crystal; experimental value; method; result
3R-CrCuO2; -; HSEsol; NAC-corrected ω_max at Γ 799 1/cm
α-CuInSe2; longitudinal speed of sound 4.143 km/s (polycrystal, 295 K, ultrasonic pulse-echo), transverse speed of sound 2.1 km/s (diamond-like, literature experiment), Debye temperature 222 K; DFT (r2SCAN); "longitudinal acoustic velocity (v_L) 4.04 km/s; S-wave velocity V_S 2.03 km/s; Debye temperature (Θ_D) 230 K"